According to DFT-PBE, W2IrCo5 (Amm2) (on the lattice of Ta2IrCo5) has a density of states within about 0.2 eV of the Fermi energy of 0.702 states/eV per atom, a spin polarisation of the electronic states near the Fermi level of -3.71 % and a maximum site-projected spin moment of 0.660 μ_B.
According to DFT-PBEsol, WC-type TaC (#187) (P = 3 GPa) has a density of states within about 0.2 eV of the Fermi energy of 0.798 states/eV per atom, a ⟨v$_F$⟩ of 3.802 10⁵ m/s, an arithmetic mean of the Voigt and Reuss shear moduli of 150.9 GPa, a VRH-averaged elastic modulus E of 391.6 GPa and an enthalpy difference with respect to the B1 phase of 429.5 meV/atom. As measured, TaC (Fm-3m) at ambient pressure has a shear modulus of 216 GPa (room-temperature experiment of Brown et al. 1966) and a Young's modulus of 560 GPa.
According to DFT-PBEsol, W$_3$TaSi$_3$Ge (#25) has a density of states within about 0.2 eV of the Fermi energy of 0.521 states/eV per atom.
At the DFT-r2SCAN level, InBNAs (#160) shows a density of states within about 0.2 eV of the Fermi energy of 0.022 states/eV per atom.
According to r2SCAN+D3(BJ)-ATM, ordered Hf$_{0.75}$Ti$_{0.25}$N (#65) has a density of states within about 0.2 eV of the Fermi energy of 0.372 states/eV per atom, an arithmetic mean of the Voigt and Reuss shear moduli of 174.2 GPa, a VRH-averaged elastic modulus E of 432.8 GPa, a Hill-averaged Poisson ratio of 0.243, a polycrystalline longitudinal sound velocity of 6.539 km/s and a v$_t$ (polycrystal) of 3.812 km/s.
At the DFT-PBEsol level, ordered Sn$_{0.5}$Ge$_{0.5}$ (#186) (-2.4% uniaxial deformation along [0001]) shows a density of states within about 0.2 eV of the Fermi energy of 0.045 states/eV per atom.
According to AM05, TiSi$_2$ (#225) has a density of states within about 0.2 eV of the Fermi energy of 1.065 states/eV per atom and a ⟨v$_F$⟩ of 3.498 10⁵ m/s.
At the DFT-PBE level, HfW2MoN4 (P-3m1) (-1.2% biaxial strain in the (11-20) plane) shows a density of states within about 0.2 eV of the Fermi energy of 0.350 states/eV per atom.
At the PBE+D2 level, Al$_4$N$_3$As (#38) shows a density of states within about 0.2 eV of the Fermi energy of 0.096 states/eV per atom.
At the PBE+SOC level, Cu3In (P-3m1) (at 2 GPa) shows a density of states within about 0.2 eV of the Fermi energy of 0.294 states/eV per atom and a ⟨v$_F$⟩ of 8.393 10⁵ m/s.
At the DFT-PBE level, Al$_2$Ca (#191) (P-3m1 starting geometry) shows a density of states within about 0.2 eV of the Fermi energy of 0.430 states/eV per atom and a ΔE relative to P6/mmm of -2.03 meV/atom.
According to DFT-PBEsol, RuCo (R-3m) has a density of states within about 0.2 eV of the Fermi energy of 1.329 states/eV per atom, a ⟨v$_F$⟩ of 3.526 10⁵ m/s, a spin polarisation of the electronic states near the Fermi level of -16.58 %, a maximum site-projected spin moment of 1.446 μ_B, a Drude plasma energy ħω_p averaged over directions of 7.310 eV and an unscreened plasma energy in the basal plane of 7.709 eV.
According to DFT-r2SCAN, LiLa (#221) has a density of states within about 0.2 eV of the Fermi energy of 1.506 states/eV per atom and a ⟨v$_F$⟩ of 3.532 10⁵ m/s.
According to DFT-PBEsol, CuCdGeSiO$_6$ (#146) has a density of states within about 0.2 eV of the Fermi energy of 0.310 states/eV per atom, a spin polarisation of the electronic states near the Fermi level of -99.42 % and a maximum site-projected spin moment of 0.598 μ_B.
At the WC level, hexagonal NiS shows a density of states within about 0.2 eV of the Fermi energy of 0.668 states/eV per atom and a ⟨v$_F$⟩ of 3.315 10⁵ m/s.
At the DFT-r2SCAN level, Ga$_3$Ge$_2$ (#127) shows a density of states within about 0.2 eV of the Fermi energy of 0.446 states/eV per atom.
According to LDA (VWN), NbMoN2Br2 (P-6m2) has a density of states within about 0.2 eV of the Fermi energy of 0.879 states/eV per atom.
According to DFT-PBE, Au$_2$InSb$_3$ (#44) has a density of states within about 0.2 eV of the Fermi energy of 0.461 states/eV per atom.
At the optB88-vdW level, PtCo$_3$Si$_4$ (#146) shows a density of states within about 0.2 eV of the Fermi energy of 0.423 states/eV per atom.
According to DFT-PBE, rhombohedral Sb (+1.5% isotropic strain within the (11-20) plane) (remark: doubtful: the k-mesh, or the interpolation on it, may be too coarse) has a density of states within about 0.2 eV of the Fermi energy of 0.074 states/eV per atom.
At the DFT-r2SCAN level, NiCoFe$_2$ (#123) (+1% isotropic strain within the (001) plane) shows a density of states within about 0.2 eV of the Fermi energy of 0.838 states/eV per atom, a ⟨v$_F$⟩ of 3.488 10⁵ m/s, a spin polarisation of the electronic states near the Fermi level of -68.88 % and a maximum site-projected spin moment of 3.256 μ_B.
According to DFT-r2SCAN, ZnCuOS (Pmmm) has a density of states within about 0.2 eV of the Fermi energy of 0.416 states/eV per atom and a ⟨v$_F$⟩ of 4.219 10⁵ m/s.
According to DFT-PBE, W2MoN3 (P-6m2) (+2% biaxial strain in the (0001) plane) has a density of states within about 0.2 eV of the Fermi energy of 0.552 states/eV per atom, an energy relative to the unstrained structure of 16.03 meV/atom and an average in-plane stress (tensile positive) of 11.76 GPa.
According to DFT-r2SCAN, cubic TiH$_2$ (P = 6 GPa) has a density of states within about 0.2 eV of the Fermi energy of 0.528 states/eV per atom and a ⟨v$_F$⟩ of 2.042 10⁵ m/s.